At the PET-OMAD-S (machine-learned potential) level, a neutral H interstitial in HfSe2 (space group P-3m1) (under -1.5% of biaxial strain in the (0001) plane, 27-atom cell, Hf-rich) (remark: doubtful: it includes the strain energy of another functional's geometry) shows a defect formation enthalpy ΔHf of 0.9 eV.
According to GGA-PBE, a (010) slab of CoFe (approx. thickness: 10 Å, orientation: {110} (parent cubic basis), substitution: Mn for outermost Fe) has a WF of 4.7 eV.
According to DFT-LDA, a neutral O vacancy in rutile IrO2 (24-atom supercell, Ir-rich conditions) (remark: doubtful: it includes the strain energy of another functional's geometry) has a defect formation enthalpy ΔHf of 2.6 eV.
At the GGA-PBE level, the (101) surface plane of tetragonal BaFe2As2 (space group I4/mmm, No. 139) (7.6-Å-thick slab) (remark: doubtful) shows a WF of 3.1 eV. Measurements on BaFe2As2 (122-type iron arsenide, I4/mmm) find a work function of 1.8 eV ((001) face, photoemission spectroscopy).
According to r²SCAN+rVV10, Pb3Sn3S3TeSe2 (space group Cm) (remark: doubtful) has a harmonic mean of the directional hole effective masses of 0.145 m₀.
According to r2SCAN meta-GGA, the (11-20) surface plane of BeZn2S3 (space group P3m1, No. 156) (7.3-Å-thick slab) has an electron affinity of 2.9 eV.
According to CHGNet 0.3.0 (machine-learned potential), the (110) surface plane of Mn2CoNi (space group P4/mmm, No. 123) (4.0-Å-thick slab) has a surface energy γ of 1.3 J m-2.
According to GGA-PBE, the (11-20) surface plane of Al3AsSb2 (space group P3m1, No. 156) (6.4-Å-thick slab) (remark: doubtful: it includes the strain energy of another functional's geometry) has a surface energy γ of 0.6 J m-2.
According to HSE06 hybrid DFT, Br at the Se position (site 4 of 4) in a sheet of BiSb3Se4Te2 (substitution level 1/8) (remark: doubtful) has a WF of 4.5 eV.
At the vdW-DF-cx level, the (001) surface of PtNi2 (space group P2/m) (12.5 Å film) shows a density of states within about 0.2 eV of the Fermi energy of 1.678 states/eV per atom, a spin polarization ratio near the Fermi energy of -66.30 % and a highest spin magnetic moment among all atomic sites of 0.790 μB.
At the HSE06 hybrid DFT level, the (110) surface plane of sphalerite-type CdTe (7.0-Å-thick slab) shows an electron affinity of 3.6 eV. In the lab, CdTe (zinc blende, F-43m) shows an electron affinity of 4.3 eV.
According to PBE+D3(BJ), a sheet of Al2InGaTeSe3 (space group Cm) (1 layer) has a calculated Eg^dir of 1.847 eV.
At the r2SCAN meta-GGA level, Sc8Te (space group P-62m, No. 189) shows a ρ of 3.676 g cm⁻³, a mean NN distance of 3.055 angstrom, a lattice parameter along the a axis of 8.473 angstrom, a c-axis lattice parameter of 3.540 angstrom and an average distance between Sc and its 11 nearest neighbours of 3.267 angstrom.
At the DFT-LDA level, the (11-20) surface plane of Ga2Al2SbAs3 (space group R3m, No. 160) (10.4-Å-thick slab) shows a calculated Eg of 0.7 eV.
According to GGA-PBE, the (010) surface plane of diaspore-type ScHO2 (8.1-Å-thick slab) has a valence band maximum below the vacuum level of 5.6 eV.
According to SevenNet-0 (machine-learned potential), Ag3In2BiO6 (space group C2/m, No. 12) has a volume per atom of 16 A^3/atom.
According to MACE-MPA-0+D3(BJ) (machine-learned potential), Na3S2O (space group P3, No. 143) (remark: doubtful: the cell is unstable against strain in DFT) has a GH of 16.54 GPa, an aggregate Young's modulus Y (VRH) of 43.61 GPa, a VRH Poisson's ratio of 0.318, a longitudinal wave velocity of the polycrystalline aggregate of 5.280 km/s, a S-wave velocity of the polycrystalline material of 2.726 km/s and a Debye temperature from elastic wave velocities of 343.3 K.
At the LAK level, Nb2VCN2 (space group I4/mmm, No. 139) shows a density of states within about 0.4 eV of the Fermi energy of 0.490 states/eV per atom.
At the MS2 level, ScGaO3 (space group R3c, No. 161) (remark: doubtful: it includes the strain energy of another functional's geometry) shows a mixing enthalpy with respect to R-3c Sc2O3 and R-3c Ga2O3 of 28.10 meV atom⁻¹.
According to GGA-PBEsol, a neutral N vacancy in TaNbN (space group P3m1, No. 156) (27-atom host supercell) has a mean outward NN displacement Δr around the defect of 0.036 angstrom and a maximum host-atom displacement Δr_max of 0.048 angstrom.
According to PBE+D3, phenacite-type Ge3N4 has a calculated maximum gap around the Fermi energy of 2.003 eV and a calculated highest occupied to lowest unoccupied eigenvalue gap of 2.003 eV.
According to EAM (force field), the (100) surface plane of AgCuAl (space group I4mm, No. 107) (11.0-Å-thick slab) has a surface energy γ of 1.3 J m-2.
At the r2SCAN meta-GGA level, the (001) surface plane of ordered Zr0.5Ti0.5O2 (space group P2_1, No. 4) (10.3-Å-thick slab) shows a calculated Eg of 3.0 eV. Experiment gives bulk Zr0.5Ti0.5O2 (alloy, Pbcn) a band gap of 3.65 eV (diffuse reflectance at room temperature).
According to GGA-PBEsol, rutile VO2 has a lattice parameter along the a axis of 4.540 angstrom, a c-axis lattice parameter of 2.806 angstrom, a ρ of 4.763 g cm⁻³, a mean NN distance of 1.907 angstrom and a shortest interatomic distance of 1.907 angstrom. In experiments on it, a = 4.554, c = 2.856 Å (tetragonal VO2(R), above the 68 C transition) and the density is 4.65 g/cm³ (tetragonal, theoretical density).